Measurements on unstrained CdO (rocksalt, Fm-3m) find a band gap of 0.84 eV (300 K, indirect). HSE06 hybrid DFT gives CdO (space group #225) (under biaxial strain of +0.8% in the (001) plane) (remark: doubtful) a calculated band gap of 0.81 eV.
RPA@r2SCAN predicts that CrCoF6 (space group #148) has a formation energy of -2.42 eV per atom.
BEEF-vdW gives CuCoY2O6 (space group #148) a magnetic moment of 0.20 μB per atom.
r2SCAN+rVV10 predicts that GaNi2Mg (space group #131) has a volume of 12.6 Å³ per atom.
When C14H12Br4 (P-1) at ambient pressure is measured, the volume is 12.28 Å³/atom (100 K, diffraction). r2SCAN+D3(BJ) predicts that C14H12Br4 (space group #2) (under 1.5 GPa) has a volume of 11.1 Å³ per atom.
MACE-MPA-0 (machine-learned potential) predicts that PdCo3Pt (space group #44) has a shear modulus (Hill average) of 92.93 GPa, a Young's modulus (Hill average) of 241.9 GPa, a Poisson's ratio (Hill average) of 0.302, a longitudinal speed of sound in a polycrystal of 5.183 km/s, a transverse speed of sound in a polycrystal of 2.763 km/s and an elastic Debye temperature of 390.3 K.
DFT (PBEsol) predicts that δ′-Ti2N (space group I41/amd) (-1.2% uniaxial strain along [001]) has a density of states within about 0.2 eV of the Fermi level of 0.436 states/eV per atom, an energy relative to the unstrained cell of 1.669 meV/atom and a uniaxial stress, positive in tension of -3.403 GPa.
PET-MAD-S 1.6 (machine-learned potential) predicts that IrCoNb2 (space group #31) (under biaxial strain of -4.5% in the (010) plane) (remark: doubtful: it relaxed to a cell whose proportions differ from the given one's by over 8%) has a volume of 15.5 Å³ per atom.
HSE06+D3 predicts that C15H30InN3O3S3 (space group #2) (under 1.5 GPa) (remark: doubtful: the cell isn't fully relaxed) has a calculated smallest direct gap of 4.974 eV.
r2SCAN+rVV10 predicts that Tl2Se (space group P-3m1) (on the lattice of In2Se) has a calculated band gap of 0.00 eV.
WC gives AuCu3-type YSn3 (space group Pm-3m) a lowest optical phonon at the zone centre (negative if imaginary) of 73.98 cm⁻¹.
MACE-MPA-0 (machine-learned potential) predicts that Cu4CdMg2O7 (space group #160) (remark: without LO-TO splitting) has a highest zone-center phonon of 540 cm⁻¹.
rev-vdW-DF2 predicts that Ge4Sb2S7 (space group #166) has a volume of 21.6 Å³ per atom.
r2SCAN meta-GGA gives PbSn3O8 (space group #6) (under biaxial strain of +1% in the (001) plane) a lattice constant a of 5.496 Å, a lattice constant b of 3.410 Å, a lattice constant c of 7.805 Å, a density of 7.849 g/cm³, a mean distance to the nearest neighbour of 2.119 Å and a shortest distance from Sn to its first shell of neighbours of 2.095 Å.
DFT (PBEsol) predicts that SnNb2C MAX phase (space group #194) has a formation energy of -0.54 eV per atom.
r2SCAN+D3(BJ) predicts that Sb2Ga2SSe5 (space group #164) (uniaxial [11-20] strain of +1%) has a lattice constant a of 3.812 Å, a lattice constant c of 18.79 Å, a density of 5.652 g/cm³, a mean distance to the nearest neighbour of 2.663 Å, a shortest distance from Sb to its first shell of neighbours of 2.738 Å and a longest distance from Sb to its first shell of neighbours of 2.868 Å.